Simulation summary

Crystal	Case	Functional	Volume [Å³ per atom]	lab value
ZnAl2O4 spinel	-1.5% biaxial strain in the (001) plane	rigid-ion Morse (force field)	9	unstrained ZnAl2O4 (Fd-3m): volume 9.44 Å³/atom (diffraction)